Task: estimate the GGA-PBEsol result for LuNi5 (P6/mmm, No. 191) (-2.4% (11-20) biaxial strain).
Answer: unit-cell parameter a 4.702 angstrom, lattice parameter c 3.804 angstrom, density 10.45 g/cm³, average nearest-neighbor distance ⟨dNN⟩ 2.394 angstrom, d_min(Ni–first shell) 2.323 angstrom and longest Ni–X distance (X = first-shell neighbor) 2.432 angstrom
In experiments on unstrained LuNi5 (P6/mmm), a = 4.834, c = 3.969 Å (diffraction).